Within r2SCAN+rVV10, Cu4PtTa in F-43m is found to have an atomic volume of 13 Å³/atom.
LaMg2Ca in Fm-3m was studied in HISS, where its atomic volume equals 32 Å³/atom.
Within HSE06+D3(BJ), GaAlTe3 in P2_1/m is found to have an atomic volume of 29 Å³/atom.
Within PET-OMat-S (machine-learned potential), Ti4Bi2Sb5As in Amm2 (+1.2% biaxial strain in the (010) plane) is found to have an atomic volume of 23 Å³/atom.
Within r2SCAN, TiTaSi in Cmcm is found to have an atomic volume of 16 Å³/atom.
wurtzite indium(III) phosphide in P6_3mc was studied in r2SCAN, where its atomic volume equals 26 Å³/atom. Experimentally, InP (F-43m) has a volume of 25.03 Å³/atom (diffraction).
TiTaSi3C5 in P3m1 was studied in HSE06, where its atomic volume equals 12 Å³/atom.
TiTlLiF6 in P312 was studied in r2SCAN, where its atomic volume equals 16 Å³/atom.
Within r2SCAN, Sn2Ge3Se2S3 in Cm is found to have an atomic volume of 24 Å³/atom.
SnGe7Si4 in P1 was studied in PET-MAD-S 1.6 (machine-learned potential), where its atomic volume equals 23 Å³/atom.
PbSnC3Si3 in Pm was studied in PBEsol, where its atomic volume equals 15 Å³/atom.
Al3Cu2CoCa3Sr3 in Cm (at 1 gigapascals) was studied in PBEsol, where its atomic volume equals 28 Å³/atom.